Calculated properties

HSE06 predicts that GdGaO3 (Pnma) has an average volume per atom of 11 A^3/atom.

r2SCAN predicts that rhombohedral Al₈Mn₅ has an average volume per atom of 14 A^3/atom.

r2SCAN+rVV10 gives SiSe (Pnma) a computed energy gap of 0.2 eV.

r2SCAN+D4 predicts that Ta₂AsS₁₀ (No. 18) has an average volume per atom of 26 A^3/atom.

r2SCAN gives MnCu8 (I4/mmm) a computed energy gap of 0.0 eV.

r2SCAN gives YGd₃O₆ (No. 206) an average volume per atom of 16 A^3/atom.

HSE06 gives cobalt aluminate spinel an average volume per atom of 9 A^3/atom.

r2SCAN+rVV10 predicts that TaTe₄I (No. 2) has a magnetization M of 0.0 μ_B/atom.

r2SCAN gives the (10-11) BaSiTeO₆ surface (No. 149) (remark: may be polar) a surface energy σ of 0.9 J m⁻².

r2SCANh, of the electrons alone, at long wavelengths gives ordered Ba₀.₂Sr₀.₈O (No. 12) an optical birefringence of 0.003 and a refraction index of 1.863.

r2SCAN+rVV10 gives Zn₂MgSe₃ (No. 44) a calculated density of 4.60 g/cc, a signed distance to the hull of all other phases (positive above) of 20 meV per atom and a cohesive energy of 3.24 eV atom⁻¹.

HSE06+D3 gives magnesium thioaluminate (No. 166) a computed energy gap of 2.9 eV. In the lab, MgAl2S4 (Pnma) shows a band gap of 4.14 eV (single crystal, 300 K, optical energy gap).

phonons alone in r2SCAN, at 300 K gives Ta5Ge3 (I4/mcm) a mean free path of conduction electrons at 300 K with the r2SCAN meta-GGA of 5.5 nm.

HSE06 gives LuYO₄ (No. 8) a lattice contribution to the thermal conductivity at 300 K, maximum over all directions (Boltzmann transport, HSE06) of 16.34 W/m·K.

r2SCAN+rVV10 gives In₄Mg₇Pr₃ (No. 12) a formation enthalpy of -0.4 eV atom⁻¹.

r2SCAN gives the (102) IrSc₃Si₃ surface (No. 62) a surface energy σ of 1.7 J m⁻².

r2SCAN gives the (103) surface of Y4Ge2N (I4/mmm) a vacuum work function of 2.6 eV.

r2SCAN predicts that In₅CuS₈ thiospinel has a highest principal lattice thermal conductivity (LTC) at 300 K from an r2SCAN phonon BTE calculation of 3.49 W/m·K.

r2SCAN predicts that PdZnF₆ (No. 148) has a compression modulus of 42 GPa.

TASK predicts that wurtzite-derived zinc silicon nitride has a computed energy gap of 4.6 eV.

r2SCAN gives Ti3NbC4 (Cmmm) a formation enthalpy of -0.9 eV atom⁻¹.

r2SCAN predicts that ordered Hf₀.₈Zr₀.₂N (No. 87) has an electrical resistivity due to phonon scattering at 300 K in the direction of highest conductivity, calculated with r²SCAN of 15.62 μΩ-cm, a maximum-to-minimum directional resistivity ratio from the r²SCAN functional of 1.24, an electrical resistivity due to phonon scattering at 77 K, calculated with Ziman's formula and the r2SCAN functional of 2.35 μΩ-cm, a r2SCAN relative temperature coefficient of the electron-phonon resistivity, d(ln ρ)/dT, at 300 K of 0.407 % per K, a τ_Drude (300 K, r2SCAN) of 4.2 fs and a r2SCAN plasma frequency of 8.03 eV.

r2SCAN+rVV10 gives Bi₂GeTe₄ (No. 160) a G of 21 GPa and a tensile modulus of 51 GPa.

r2SCAN predicts that spinel magnesium cobaltite has an average volume per atom of 9 A^3/atom.